Computed values

At the RPA@r²SCAN level, SrIn2P2 in No. 166 shows a formation enthalpy of -0.73 eV per atom.
At the HSE06 level, Zr3S5Te in No. 156 (remark: doubtful: it includes the strain energy of another functional's geometry) shows a formation enthalpy of -1.62 eV per atom.
At the LDA level, ordered Hg0.25Zn0.75Te in No. 156 shows a formation enthalpy of -0.33 eV per atom.
At the LDA level, Pd2InHf in No. 123 shows a formation enthalpy of -0.67 eV per atom.
At the r2SCAN level, BeZn4STe4 in I-4 shows a formation enthalpy of -0.61 eV per atom.
At the r2SCAN level, Sc4TiNbIn6 in No. 139 shows a formation enthalpy of -0.42 eV per atom.
At the r²SCAN+D3(BJ)-ATM level, WPt3Zn2 in P4/mmm shows a formation enthalpy of -0.48 eV per atom.
According to LDA, CuGaW2O8 in C2/c (remark: doubtful: it includes the strain energy of another functional's geometry) has a formation enthalpy of -2.16 eV per atom.
At the AM05 level, Hg3BiClI2 in No. 6 shows a formation enthalpy of -0.45 eV per atom.
According to r2SCAN, HfZrInN in No. 164 has a formation enthalpy of -1.18 eV per atom.
At the HSE06 level, Nb11Fe in Immm shows a formation enthalpy of 0.11 eV per atom.
According to PET-OMat-S (machine-learned potential), Hf5ZrAuSn in No. 25 has a formation enthalpy of -0.29 eV per atom.
According to r2SCAN, Cd3STe2 in Cmc21 has a formation enthalpy of -0.64 eV per atom.
According to HSE06, Co4Al3Si in No. 229 (remark: doubtful) has a formation enthalpy of -0.50 eV per atom.
At the WC level, ScMo2Al4 in No. 139 shows a formation enthalpy of -0.37 eV per atom.
At the LDA level, Ba4Mg3ZnAl2 in Cm shows a formation enthalpy of -0.13 eV per atom.
At the r2SCAN level, Mg2Cd4ZnSe7 in No. 160 shows a formation enthalpy of -0.96 eV per atom.
At the PET-OMAD-S+D3(BJ) (machine-learned potential) level, Mg2TeSe in P4/mmm (3 + 3 superlattice) shows a formation enthalpy of -1.04 eV per atom.
According to r2SCAN, BaCaAsF in No. 129 has a formation enthalpy of -2.39 eV per atom.
According to r2SCAN, K2PtBr4 in P4/mmm has a formation enthalpy of -1.40 eV per atom. In experiments on it, the formation enthalpy is -915.2 kJ/mol (298.15 K, National Bureau of Standards selected thermochemical value).
At the r²SCAN+D3(BJ) level, Au2AgCu in No. 123 shows a formation enthalpy of -0.07 eV per atom.
According to BEEF-vdW, BaBe2P2 in No. 164 has a formation enthalpy of -0.60 eV per atom.
According to PET-MAD-S 1.6 (machine-learned potential), LiCa2AgCl6 in No. 146 has a formation enthalpy of -2.18 eV per atom.
At the rVV10 level, MgThI4Br2 in No. 12 shows a formation enthalpy of -1.62 eV per atom.